{"compound": "C17H22B10", "space_group": "P-1", "system": "at 0.5 GPa", "method": "PET-OMAD-S+D3(BJ) (machine-learned potential)", "lowest optical phonon at the zone centre (negative if imaginary) [cm⁻¹]": 44.83}
{"compound": "WC (tungsten monocarbide)", "space_group": "P63/mmc", "system": "on the lattice of WN", "method": "GGA-PBEsol", "density of states within about 0.2 eV of the Fermi level [states/eV per atom]": 0.276}
{"compound": "CrGeMn2S6", "space_group": "R3", "system": "+4.5% uniaxial strain along [0001]", "method": "HSE", "theoretical band gap [eV]": 0.00}
{"compound": "GePtSiTi", "space_group": "P4mm", "method": "r²SCAN", "density of states within about 0.2 eV of the Fermi level [states/eV per atom]": 0.658, "mean Fermi velocity [10⁵ m/s]": 4.346}
{"compound": "GePd2Si", "space_group": "Pmc21", "system": "on the lattice of Ni2GeSi", "method": "GGA-PBEsol", "theoretical band gap [eV]": 0.00}
{"compound": "C18H16N4O2", "space_group": "P-1", "system": "at 6 GPa", "method": "rVV10", "mean electron mass [m_e]": 4.00}
{"compound": "PZr4", "space_group": "Pm-3m", "method": "OFR2", "volume [Å³/atom]": 23.3}
{"compound": "CCr2N3Zr2", "space_group": "Imm2", "system": "spins alternating (001) planes", "method": "GGA-PBEsol", "net moment [μB/atom]": 0.00}
{"compound": "Ni3P-type GeTa3", "system": "on the lattice of Ta3Si", "method": "r²SCAN", "mean distance to the nearest neighbour [Å]": 2.600, "mean distance from the Ge site to its 9 nearest neighbours [Å]": 2.669}
{"compound": "C10H10O4S2", "space_group": "P-1", "method": "HSE06+D3", "theoretical smallest direct gap [eV]": 4.086, "hole mass (harmonic mean over directions) [m_e]": 1.678}
{"compound": "Hf2N2Se", "space_group": "P63/mmc", "method": "GGA-PBEsol", "theoretical band gap [eV]": 0.53}
{"compound": "CoF6Ga", "space_group": "R-3", "method": "r²SCAN", "volume [Å³/atom]": 11.6}
{"compound": "BrI5Ti2", "space_group": "Cm", "method": "HSE", "theoretical band gap [eV]": 2.14}
{"compound": "NpSn3", "space_group": "Pm-3m", "experiment": "a = 4.627 Å (diffraction)", "method": "GGA-PBEsol", "lattice constant a [Å]": 4.566, "density [g/cm³]": 10.35, "mean distance to the nearest neighbour [Å]": 3.229, "shortest distance from Np to its first shell of neighbours [Å]": 3.229, "longest distance from Np to its first shell of neighbours [Å]": 3.229}
{"compound": "Ag", "space_group": "Im-3m", "system": "+3.6% uniaxial strain along [001]", "method": "r²SCAN+D3(BJ)", "density of states within about 0.2 eV of the Fermi level [states/eV per atom]": 0.264, "mean Fermi velocity [10⁵ m/s]": 14.53, "uniaxial stress, positive in tension [GPa]": -1.275}
{"compound": "Cd5Sn3", "space_group": "P4/mmm", "method": "PET-OMat-S (machine-learned potential)", "energy of formation [eV/atom]": 0.03}
{"compound": "As4N3O6Rb", "space_group": "P6/mmm", "method": "rev-vdW-DF2", "median energy of the optical transitions [eV]": 6.847, "hole mass (harmonic mean over directions) [m_e]": 2.478}
{"compound": "NbPt", "space_group": "Pmma", "method": "OFR2", "density of states within about 0.2 eV of the Fermi level [states/eV per atom]": 0.843, "mean Fermi velocity [10⁵ m/s]": 4.134}
{"compound": "Sn2Se3 (tin sesquiselenide)", "space_group": "R-3m", "method": "MS-B86bl", "density of states within about 0.2 eV of the Fermi level [states/eV per atom]": 0.165}
{"compound": "CsNa2PSe4", "space_group": "I-42m", "method": "AK13", "hole mass (harmonic mean over directions) [m_e]": 2.263}
{"compound": "Co4Hf3Ir4Rh", "space_group": "P2/m", "method": "PBEsol+DMFT", "largest lasting moment of a d shell in the paramagnet [μB]": 0.659, "largest instantaneous moment of a d shell [μB]": 1.579, "mass enhancement of the quasiparticles": 1.755}
{"compound": "Ag3Bi2", "space_group": "C2/m", "method": "HSE", "volume [Å³/atom]": 23.5}
{"compound": "Rh7Li", "space_group": "Fm-3m", "method": "BLYP", "theoretical band gap [eV]": 0.00}
{"compound": "AlC2Ta2Ti3", "space_group": "P3m1", "method": "PET-OMat-S (machine-learned potential)", "elastic constant C44 [GPa]": 54.51, "Poisson's ratio (Hill average)": 0.288, "longitudinal speed of sound in a polycrystal [km/s]": 5.553, "transverse speed of sound in a polycrystal [km/s]": 3.030, "elastic Debye temperature [K]": 412.3}
{"compound": "CoGaSc2", "space_group": "P4/mmm", "method": "GGA-PBEsol", "net moment [μB/atom]": 0.14}
{"compound": "Hf2SSe5V", "space_group": "Cm", "method": "r²SCAN", "density of states within about 0.2 eV of the Fermi level [states/eV per atom]": 0.387, "spin polarisation near the Fermi level [%]": 67.31, "largest spin moment on one atom [μB]": 1.457}
{"compound": "AsErPd", "space_group": "F-43m", "system": "on the lattice of ErPdSb", "method": "MS-B86bl", "net moment [μB/atom]": 0.96}
{"compound": "SbTeSe4", "space_group": "P2/m", "method": "r²SCAN+D3(BJ)", "volume [Å³/atom]": 26.8}
{"compound": "CO2 (carbon dioxide)", "space_group": "Pnma", "experiment": "CO2 (Pa-3): volume 14.82 Å³/atom (150 K, diffraction)", "method": "rev-vdW-DF2", "volume [Å³/atom]": 14.7}
{"compound": "Al3Cu3NbNi3Ti2", "space_group": "Imm2", "method": "HSE", "density of states within about 0.4 eV of the Fermi level [states/eV per atom]": 0.225}
{"compound": "MnAu3Cd", "space_group": "P21/m", "method": "HISS", "density of states within about 0.2 eV of the Fermi level [states/eV per atom]": 0.249, "spin polarisation near the Fermi level [%]": -8.38, "largest spin moment on one atom [μB]": 4.607}
{"compound": "Cl2Po", "space_group": "Fm-3m", "method": "r²SCAN+SOC", "remark": "doubtful: it includes the strain energy of another functional's geometry", "energy of formation [eV/atom]": -0.52}